Simulation summary

Crystal & Space group & Case & measured & Functional & Remark & Volume [Å³/atom] \\
\hline
Zr₂TaCo₂Si₃ & #36 & +1.6% equibiaxial strain in (001) & - & GGA-PBEsol & - & 15 \\
SrGaGeH & #156 & - & - & MACE-MPA-0 (machine-learned potential) & - & 19 \\
cubic spinel ZnIn₂S₄ & - & - & volume 21.21 Å³/atom (diffraction) & PET-OMat-S (machine-learned potential) & - & 22 \\
β-SrBr2 & Fm-3m & - & SrBr2 (P4/n): volume 32.22 Å³/atom (diffraction) & GGA-PBEsol & - & 33 \\
PbCaHfZrO6 & F-43m & - & - & MACE-MPA-0 (machine-learned potential) & - & 14 \\
AlSc₂InN₄ & #139 & - & - & MACE-MPA-0 (machine-learned potential) & - & 11 \\
C14 Laves phase CaLi₂ & #194 & - & volume 28.97 Å³/atom (diffraction) & GGA-PBE & - & 28 \\
Ba₂ZnTeO₆ & #225 & -2% equibiaxial strain in (001) & - & GGA-PBEsol & - & 13 \\
BiTe & R-3m & +1% biaxial strain in the (0001) plane & unstrained BiTe (P-3m1): volume 33.89 Å³/atom (diffraction) & MACE-MPA-0 (machine-learned potential) & doubtful: it relaxed to a cell whose proportions differ from the given one's by over 8% & 34 \\
TaRuCN & P4/mmm & - & - & PET-MAD-S 1.6 (machine-learned potential) & - & 10 \\
Cu₂TlTe₂ & #139 & - & - & MACE-MPA-0 (machine-learned potential) & - & 26 \\
WMo₂VS₈ & #25 & -1.5% equibiaxial strain in (100) & - & PBE+D3(BJ) & - & 17 \\
MgY₂Ge₂ & #127 & -3% equibiaxial strain in (100) & - & GGA-PBEsol & - & 21 \\
LiSbF₆ & #148 & - & - & GGA-PBEsol & - & 13 \\
MnCoPd₃Ni₃ & #115 & -1% strain applied along the [001] axis & - & SevenNet-l3i5 (machine-learned potential) & - & 13 \\
Zn₃Al₂Ge₃N₈ & #35 & - & - & GGA-PBEsol & - & 11 \\
Nb₂CN & #166 & -2.25% equibiaxial strain in (0001) & - & SevenNet-l3i5 (machine-learned potential) & - & 11 \\
CuPVO₄ & #14 & - & - & PBE+U & - & 12 \\
MgMnS₂ & #115 & - & - & r2SCAN+rVV10 & - & 22 \\
HfWGe₂Si₂ & #5 & - & - & GGA-PBE & - & 16 \\
LiOsO₃ & #167 & +3% equibiaxial strain in (0001) & - & PET-OMAD-S (machine-learned potential) & - & 10 \\
HfZr2TiO8 & I-42m & +1.6% uniaxial strain along [001] & - & GGA-PBE & - & 11 \\
ordered Si₀.₅Ge₀.₂₅Sn₀.₂₅ & #115 & -2.4% equibiaxial strain in (001) & - & LDA & - & 23 \\
Ti₂CN & #166 & external pressure of 2.5 GPa & - & r2SCAN+rVV10 & - & 10 \\